Simulation summary

| Compound | Symmetry | System | lab value | Theory | Result |
|---|---|---|---|---|---|
| orthorhombic GeTe | - | - | GeTe (Fm-3m): volume 27.16 Å³/atom (diffraction) | CHGNet 0.3.0 (machine-learned potential) | volume 27.3 Å³ per atom |
| rocksalt YSe | Fm-3m, No. 225 | (001) biaxial strain, ε∥ = +2.4%, ε⊥ = 0 | - | r2SCAN meta-GGA | density of states within about 0.2 eV of the Fermi level 0.517 states/eV per atom; mean Fermi velocity 8.076 10⁵ m/s; energy relative to the unstrained cell 17.39 meV/atom; mean in-plane stress, positive in tension 4.642 GPa |
| tetragonal Zr2CaBaO6 | P4/mmm, No. 123 | under 2 GPa | - | rigid-ion Morse (force field) | volume 14.2 Å³ per atom |
| rhombohedral SnZnPAs | R3m, No. 160 | - | - | DFT (PBEsol) | density of states within about 0.2 eV of the Fermi level 0.126 states/eV per atom |